## MnO [I-4m2], -1.5% biaxial strain in the (001) plane
DFT (LDA) results
net magnetic moment μ: 0.00 μB/atom

## willemite-II Si3N4
GFN1-xTB (tight binding) results
mean atomic volume: 10.4 A^3/atom
experiment: Si3N4 (P63/m): volume 10.39 Å³/atom (150 K, diffraction)